Calculated properties

Crystal & Symmetry & Case & Theory & Result & measured \\
\hline
MgMnGe & P4/nmm & - & GGA-PBEsol & density of states within about 0.2 eV of the Fermi level 0.535 states/eV per atom; spin polarisation near the Fermi level -16.66 %; largest spin moment on one atom 2.024 μB & ordered moment = 2.9 μB (powder, for Mn, 2 K, neutron diffraction) \\
copper (Cu) & - & (001) slab, about 11 Å thick, with Au for the outermost Cu & rSCAN & density of states within about 0.2 eV of the Fermi level 0.283 states/eV per atom & - \\
(110) rock-salt indium monoselenide surface & Fm-3m & 8.4 Å film & PW91 & density of states within about 0.2 eV of the Fermi level 0.203 states/eV per atom & - \\
1T-titanium diselenide & - & freestanding sheet, 5 layers & PBE+rVV10L & density of states within about 0.2 eV of the Fermi level 0.313 states/eV per atom & - \\
(110) MgIr2Si surface & Fm-3m & 4.2 Å film & optB88-vdW & density of states within about 0.2 eV of the Fermi level 0.732 states/eV per atom & - \\
Zr3MoC4 & C2/m & (010) surface, 4.9 Å film & r²SCAN+rVV10 & density of states within about 0.2 eV of the Fermi level 0.389 states/eV per atom & - \\
Ru & Fm-3m & (111) surface, 8.8 Å film & LDA & density of states within about 0.2 eV of the Fermi level 1.708 states/eV per atom & - \\
(100) LaRhGe3 surface & I4mm & 8.8 Å film & LDA & density of states within about 0.2 eV of the Fermi level 0.494 states/eV per atom & - \\